PET-MAD-S 1.6 (machine-learned potential) predicts that the (11-20) LN-type zinc metastannate surface (film thickness 10.7 Å) has a surface energy σ of 1.57 J m-2.
rev-vdW-DF2 predicts that a 2D sheet of α-germanium monosulfide (N = 2 layers) has a cleavage energy of 0.51 J m-2.
WC predicts that the (111) RhAl3 surface (Pm-3m) (film thickness 8.9 Å) (remark: doubtful: it includes the strain energy of another functional's geometry) has a surface energy σ of 0.81 J m-2.
PBEsol predicts that LaPtGa (P-62m) has a N(E) within ~0.4 eV of EF of 0.590 states/eV per atom.
PBE gives a neutral vacant Cd site in CdZnSSe (P3m1) (supercell of 36 atoms) a theoretical max. energy gap near EF of 1.364 eV and a theoretical HOMO-LUMO gap of 0.000 eV. Measurements on Cd0.5Zn0.5S0.5Se0.5 (wurtzite, P63mc) find a band gap of 2.43 eV (film, 300 K, optical transmission).
PBE gives the (010) HfTa3 surface (Cmmm) (film thickness 7.1 Å) (remark: doubtful: it includes the strain energy of another functional's geometry) a surface energy σ of 2.05 J m-2.
r2SCAN predicts that a neutral vacant N site (site 3 of 3) in YSc5N6 (P-3m1) (36-atom supercell, referenced to the pure elements) has a defect formation enthalpy ΔHf of 3.75 eV.
PBEsol gives a 2D sheet of InGaSeTe a lattice parameter along the a axis of 4.010 Å and a z_max − z_min of the atomic positions of 5.196 Å.
PBEsol gives a Zn-for-Li substitution in α-lithia (site fraction 1/16) (remark: doubtful: the moment doesn't fit the electron count, so bands are partly filled on this k-mesh) a total magnetic moment per cell of 0.531 Bohr magnetons and a largest local spin magnetic moment μ_spin of 0.096 Bohr magnetons.
PET-MAD-S 1.6 (machine-learned potential) gives TiNbC2 (R-3m) a cell volume per atom of 10.7 Å3/atom.
HSE06@PBE gives the (010) surface of Li3Al2GaO6 (C2/m) (8.5 Å film) a theoretical minimum direct energy gap of 5.056 eV.
LDA predicts that the (11-20) surface of Ca2NI (R-3m) (3.8 Å film) has an EA of 2.09 eV.
r2SCAN predicts that the (100) TiGeSi surface (C2/c) (film thickness 4.2 Å) has a surface energy σ of 1.37 J m-2.
r2SCAN gives the (010) surface of IrTe2 (C2/m) (8.0 Å film) a N(E) within ~0.2 eV of EF of 0.424 states/eV per atom.
PBE gives the (0001) hexagonal sodium antimonide surface (P6_3/mmc) (film thickness 14.3 Å) an ionization potential (IP) of 2.83 eV. In the lab, Na3Sb (P63/mmc) shows an ionisation energy of 3.1 eV (film, photoelectric threshold energy, photoemission threshold).
revPBE predicts that a neutral vacant Sc site in LiScO2 (lithium scandate) (I4_1/amd) (supercell of 32 atoms) (remark: doubtful: the moment doesn't fit the electron count, so bands are partly filled on this k-mesh) has a total magnetic moment per cell of 2.755 Bohr magnetons and a largest local spin magnetic moment μ_spin of 0.414 Bohr magnetons.